DFT results

Compound  Space group  System  Functional  Remark  Result  lab value
LuInO$_{3}$  P6$_{3}$/mmc  -  PBE+D3  -  total energy with respect to the C2/m structure -19.68 meV/atom  -
WAs2  I4/mmm  on the lattice of WSi2  PBE+rVV10L  -  N(E) within ~0.2 eV of E$_{F}$ 0.531 states/eV per atom; average band velocity magnitude at E$_{F}$ 7.418 10⁵ m/s  -
Ba$_{3}$Sn$_{2}$  P4$_{3}$2$_{1}$2  uniaxially strained by -0.5% along [001]  LDA  -  calculated E$_{g}$^dir 0.581 eV  -
Ga$_{5}$AlN$_{6}$  P31m  (0001) in-plane biaxial strain of +1.5%  PBE  -  lowest optical phonon frequency at Γ (imaginary shown as negative) 145.3 cm⁻¹; average high-frequency dielectric constant 5.817; static refractive index n(0) averaged over directions 2.412  -
CdMg4O5  I-4m2  -  SCAN  -  calculated E$_{g}$^dir 2.309 eV  -
4H-silicon carbide  P6$_{3}$mc  -  MACE-MPA-0 (machine-learned potential)  without LO-TO splitting  highest Γ-point phonon frequency 878 cm⁻¹  SiC (3-layer polytype, F-43m): highest zone-centre phonon 795 cm⁻¹ (Raman)
HgBr2  P42/nmc  -2% biaxial strain in the (001) plane  PET-MAD-S 1.6+D3(BJ) (machine-learned potential)  -  strain energy per atom 1.821 meV/atom; mean biaxial stress (tension positive) -0.413 GPa  -
RuNiGeSi  Pmn2$_{1}$  uniaxially strained by -2% along [100]  PBEsol  -  calculated bandgap 0.00 eV  -
hcp iridium  P6$_{3}$/mmc  -  PBEsol  -  lowest optical phonon frequency at Γ (imaginary shown as negative) 123.4 cm⁻¹  -
bct tin  I4/mmm  (110) in-plane biaxial strain of -1.2%  PBEsol  -  N(E) within ~0.2 eV of E$_{F}$ 0.515 states/eV per atom; average band velocity magnitude at E$_{F}$ 15.55 10⁵ m/s; mean biaxial stress (tension positive) -0.970 GPa  -
SiO2  P6222  -  HSE06@PBE  -  calculated bandgap 7.38 eV  SiO2 (phase not stated): band gap 9.0 eV (300 K)
Hg5SeTe4  R3m  -  PBEsol  -  heat of formation -0.13 eV atom⁻¹  -
ordered Sn$_{0.5}$Si$_{0.5}$SSe  -  two-dimensional (2D) nanosheet, -1.2% equibiaxial in-plane strain  PET-OMat-S+D3(BJ) (machine-learned potential)  -  strain energy per atom 3.402 meV/atom; average in-plane stress σ$_{2D}$ (+ tensile, − compressive) -1.268 N/m  -
Fe$_{2}$NiCu$_{2}$  Immm  -  SevenNet-0 (machine-learned potential)  -  shear modulus (VRH average) 44.84 GPa; Hill Young's modulus E$_{H}$ 122.7 GPa; VRH Poisson's ratio 0.369; longitudinal wave speed c$_{L}$ in a polycrystal 4.997 km s⁻¹; v$_{t}$ (polycrystal) 2.279 km s⁻¹; Debye temperature (elastic) 339.4 K  -
PtNiGe$_{2}$  Pmc2$_{1}$  uniaxially strained by +2% along [001]  PBE  -  cell length a 3.577 Å; unit-cell edge length b 6.033 Å; cell length c 5.695 Å; crystal density 10.78 g/cm^3; mean NN distance 2.430 Å; shortest Pt–neighbor distance in the first coordination shell 2.474 Å  -
VTiSi$_{2}$  Pmmm  fixed HfTiSi$_{2}$ cell  revPBE  -  calculated bandgap 0.00 eV  -
H$_{2}$FeO$_{2}$  -  two-dimensional (2D) nanosheet, -1% equibiaxial in-plane strain  PBEsol  -  work function 1.57 eV  -
sodium lanthanum titanate (NaLaTi$_{2}$O$_{6}$)  P4/mmm  uniaxially strained by -2.4% along [010]  SevenNet-0 (machine-learned potential)  -  mean atomic volume 11.9 Å3/atom  -
FeB-type titanium monosilicide  -  +3% biaxial (010) strain at constant perpendicular cell length  MACE-MPA-0 (machine-learned potential)  -  strain energy per atom 24.36 meV/atom; mean biaxial stress (tension positive) 8.169 GPa  -
ordered In$_{0.5}$Ga$_{0.5}$AlSe$_{3}$  R3  [0001], [1$\bar{1}$00] shear strain component = +2.25%  PBEsol  doubtful: the gap is so narrow that the bands may be inverted  effective mass of electrons 0.05 m_e  -
SbI$_{3}$Cl$_{8}$  P$\bar{1}$  uniaxially strained by +1% along [100]  HSE06@PBE  -  calculated bandgap 1.83 eV  -
ordered Ge$_{0.375}$Si$_{0.625}$  R3m  -  PBE  -  calculated bandgap 0.58 eV  -
NaCoZr$_{2}$F$_{11}$  C2/m  -  r2SCAN  -  max. atomic spin moment m$_{s}$ 2.790 Bohr magnetons  -
ordered Ba$_{0.5}$Sr$_{0.5}$Hf$_{0.5}$Ti$_{0.5}$O$_{3}$  F$\bar{4}$3m  -  HSE06  -  calculated bandgap 4.00 eV  -